DFT results

compound & symmetry & system & functional & remark & result & experiment \\
\hline
AuAg2PdIn & R3m & -3.6% biaxial strain in the (0001) plane & LDA (VWN) & - & density of states within about 0.2 eV of the Fermi level 0.323 states/eV per atom & - \\
Mo$_3$Pt & Pm-3m & - & PBEsol & - & density of states within about 0.2 eV of the Fermi level 0.830 states/eV per atom; Drude plasma energy (mean over directions) 7.868 eV; resistivity times mean free path, ρλ (mean over directions) 5.505 10⁻¹⁶ Ω m² & - \\
SnPbSi$_2$O$_8$ & Imm2 & pressure: 5 GPa & PBEsol & - & hole mass (harmonic mean over directions) 1.412 m_e & - \\
SrZrTe6 & - & sheet, +3.6% biaxial strain in its plane & PBEsol & doubtful & energy relative to the unstrained cell 31.40 meV/atom & - \\
GeSe & P6$_3$/mmc & - & PW91 & doubtful: it includes the strain energy of another functional's geometry & energy relative to the rocksalt structure 71.62 meV/atom & - \\
Ag$_2$GaFeTe$_4$ & I-4 & - & LDA & - & density 6.458 g/cm³; mean distance to the nearest neighbour 2.541 Å; lattice constant a 6.093 Å; lattice constant c 11.80 Å; mean distance from the Fe site to its 4 nearest neighbours 2.468 Å & - \\
zinc-blende BP & - & +3% axial strain along [111] at fixed cross-section & r²SCAN & without LO-TO splitting & highest zone-center phonon frequency 807 cm-1 & unstrained BP (zinc blende, F-43m): highest zone-centre phonon = 794 cm⁻¹ (300 K, Raman scattering) \\
β′-AgZn & - & [111] axis strained uniaxially by -0.5% & PBE & - & density of states within about 0.2 eV of the Fermi level 0.250 states/eV per atom; mean Fermi velocity 14.03 10⁵ m/s; energy relative to the unstrained cell 0.123 meV/atom; uniaxial stress, positive in tension -0.481 GPa & - \\